C<sub>21</sub>H<sub>12</sub>OS<sub>2</sub> (P2/c) by r²SCAN+rVV10 -> average volume per atom 10.2 Å3/atom [expt.: volume = 10.89 Å³/atom (293 K, diffraction)]
Pd<sub>3</sub>BaAsP (Cmcm) by DFT (r2SCAN) -> average volume per atom 21.9 Å3/atom
Sr2HfNbO6 (C2/m) by DFT (r2SCAN) -> average volume per atom 13.4 Å3/atom
PaMg<sub>2</sub>Rb<sub>3</sub>O<sub>6</sub> (C2/m) by DFT (r2SCAN) -> average volume per atom 15.3 Å3/atom